[PBEsol+D3(BJ)] AlGa5N4P2 (Cm), -2% biaxial strain in the (001) plane: computed E_gap = 0.00 eV
[HSE06@PBE] InGaO3 (R32), +1.5% uniaxial strain along [0001], other dimensions held: computed E_gap = 3.11 eV [measured: unstrained InGaO3 (β-Ga2O3 type, C2/m): band gap 3.3 eV (approximate)]
[HSE06@PBE] PtHfS4 (P2/m): computed E_gap = 1.30 eV
[revPBE] rutile SnO2: computed E_gap = 0.98 eV [measured: band gap 3.6 eV (bulk)]
[vdW-DF2] rhombohedral CrBr3: computed E_gap = 1.45 eV [measured: optical gap 1.68 eV (4.2 K, optical absorption)]
[DFT (r2SCAN)] ordered Cs0.75Rb0.25 (Fm-3m), +1% biaxial strain in the (111) plane: computed E_gap = 0.00 eV
[WC] Ag3Ni (P4/mmm), -1.5% uniaxial strain along [110], other dimensions held: computed E_gap = 0.00 eV
[DFT (PBEsol)] Al4Ru8Nb3Ti (R-3m), +2.4% biaxial strain in the (0001) plane: computed E_gap = 0.00 eV
[DFT (PBE)] NbTaLiNaO6 (R3), +3.6% uniaxial strain along [0001]: computed E_gap = 4.27 eV
[DFT (PBE)] LuScTa2O8 (P2), -2.25% biaxial strain in the (001) plane: computed E_gap = 4.19 eV
[GW (G₀W₀@PBE)] ScInGa2O6 (P3m1): computed E_gap = 3.35 eV
[DFT-LDA] Bi4PO4Cl (C2/m) (remark: doubtful: the gap is so narrow that the bands may be crossed or inverted): computed E_gap = 0.13 eV
[rSCAN] Au2Cl3 (R-3c): computed E_gap = 0.00 eV
[rSCAN] cubic TiO2 (Fm-3m): computed E_gap = 1.50 eV [measured: TiO2 (anatase, I41/amd): band gap 3.23 eV]
[DFT (PBEsol)] AlTiLu2O6 (I4/m): computed E_gap = 0.00 eV
[hybrid DFT (HSE06)] GaIn2AsSb2 (P3m1), at 4.5 GPa: computed E_gap = 0.24 eV